First-principles data

Cs3MgH5 (I4/mcm) | r²SCAN+rVV10 | computed band gap: 2.8 eV
As4Se5 (#4) | DD-RSH-CAM with spin-orbit coupling | computed band gap: 2.2 eV
ordered ZnSe0.2S0.8 (#119) | DD-RSH-CAM with spin-orbit coupling | computed band gap: 3.6 eV
BaCu2GeS4 (#152) | DFT-HSE06 | computed band gap: 2.5 eV [measured: band gap = 2.49 eV (UV-vis diffuse reflectance)]
Be5Te3Se2 (I-4m2) | DFT-HSE06 | computed band gap: 2.7 eV
CsBaBr3 (#161) | DFT-HSE06 | computed band gap: 5.6 eV
tetragonal TlS (I4/mcm) | G0W0 with spin-orbit coupling | computed band gap: 1.3 eV [measured: band gap = 0.9 eV]
HoRu2Si2 (I4/mmm) | DFT-r2SCAN (remark: 4f levels left out) | computed band gap: 0.0 eV
tavorite vanadium fluorophosphate | DFT-HSE06 | computed band gap: 2.9 eV
wurtzite lithium chloride | DD-r²SCANH | computed band gap: 9.6 eV [measured: LiCl (rock-salt, Fm-3m): band gap = 9.5 eV (approximate)]
MgS (F-43m) | DD-r²SCANH | computed band gap: 5.7 eV
Hf(CN2)2 (Pbcn) | DD-RSH-CAM with spin-orbit coupling | computed band gap: 5.1 eV
defect chalcopyrite HgGa2Te4 (I-4) | r²SCANh | computed band gap: 1.6 eV
MgCdTeSe (#160) | DFT-HSE06 | computed band gap: 1.8 eV
Co2Al3 (#164) | DFT-r2SCAN | computed band gap: 0.0 eV
AgIn3Sb2Te2 (#115) | DFT-HSE06 | computed band gap: 0.4 eV